Crystal, Space group, System, Method, Remark, Result, experimental value
Sr(OH)2, Pnma, -, AM05, -, volume 11.6 Å³/atom, -
Ce2O3, "P-3m1, No. 164", -, vdW-DF3-opt2, -, lattice constant a 3.818 Å; lattice constant c 5.984 Å, "a = 3.89, c = 6.059 Å (hexagonal A-type)"
Ba2BiInSe5, "Cmc2_1, No. 36", -, r²SCAN, -, lattice constant a 4.341 Å; lattice constant b 19.290 Å; lattice constant c 13.355 Å, "a = 4.328, b = 19.117, c = 13.181 Å (293 K, diffraction, on the paper's own axes)"
zincblende HgSe, "F-43m, No. 216", -, vdW-DF2, -, elastic constant C33 39.2 GPa; elastic constant C44 15.4 GPa; elastic constant C66 15.4 GPa, "C44 22.7 GPa (zinc blende, 292 K, ultrasound)"
LaFe4Sb12, Im-3, -, PBE0, -, spin moment of Fe 2.09 μB, -
CuSe3Br, "Pmna, No. 53", -, rev-vdW-DF2, -, volume 25.0 Å³/atom, volume 24.80 Å³/atom (diffraction)
Y2Fe14B, P42/mnm, -, r2SCAN+D4, -, volume 13.3 Å³/atom, volume 13.54 Å³/atom (diffraction)
Cs2ZnSn3Se8, P212121, -, GGA-PBE, it relaxed far from the starting structure, energy of formation -0.69 eV/atom, -
Tl, P63/mmc, -, SCAN, -, bulk modulus 33 GPa, bulk modulus 35.92 GPa (hcp)
Cr3Si-type Nb3Al, -, -, r2SCANh, -, volume 17.3 Å³/atom, -
CsMnBr3, P63/mmc, -, r2SCANh, -, elastic constant C33 41.7 GPa; elastic constant C44 2.4 GPa; elastic constant C66 9.2 GPa, "C33 39.3 GPa (single crystal, 298 K, ultrasonic phase comparison), C44 2.9 GPa (single crystal, 298 K, ultrasonic phase comparison)"
hexagonal LaBr3, -, -, SCAN, -, theoretical band gap 3.65 eV, band gap 5.9 eV
tetragonal Pt2Si, -, -, BEEF-vdW, -, energy of formation -0.66 eV/atom, formation enthalpy -213.4 kJ/mol
CrB-type ScSi, Cmcm, -, r2SCAN0, -, volume 17.9 Å³/atom, -
Cs2ZnGe3Te8, "P2_12_12_1, No. 19", -, revPBE, it relaxed far from the starting structure, theoretical band gap 0.68 eV, band gap 1.07 eV (orthorhombic)
calciotantite (CaTa4O11), -, -, r2SCAN0, -, lattice constant a 6.187 Å; lattice constant c 12.228 Å, "a = 6.217, c = 12.271 Å (X-ray diffraction)"
beta-LiGaO2, -, single point on the r2SCAN geometry, GLLB-SC, -, theoretical band gap 6.13 eV, band gap 5.6 eV (orthorhombic)
alpha-LiZnPO4, -, -, BLYP, -, static permittivity 6.1, -
Ni2In-type MnPtGa, -, -, revPBE+D3, in its own antiferromagnetic order, net moment 0.00 μB/atom, "net moment 1.1 μB/atom (saturated by a field of about 0.5 T along c, from 2 to 50 K, by magnetometry, on a single crystal)"
Ba9SrTi10O30, "P4, No. 75", lattice parameters and atomic positions from r2SCAN+rVV10, r²SCAN, "of the electrons alone, at long wavelengths", refractive index 2.36; birefringence 0.120, -
Ba4Ga4SnSe12, "P-42_1c, No. 114", lattice parameters and atomic positions from r2SCAN+rVV10, DD-RSH-CAM with spin-orbit coupling, -, theoretical band gap 2.82 eV, band gap 2.16 eV (tetragonal)
half-Heusler HfCoSb, -, -, vdW-DF3-opt2, -, volume 18.2 Å³/atom, -
γ'-MoC, "P6_3/mmc, No. 194", -, MS2, -, volume 10.3 Å³/atom, -
KTaO3, Pm-3m, -, B3LYP, -, bulk modulus 201 GPa, bulk modulus 230 GPa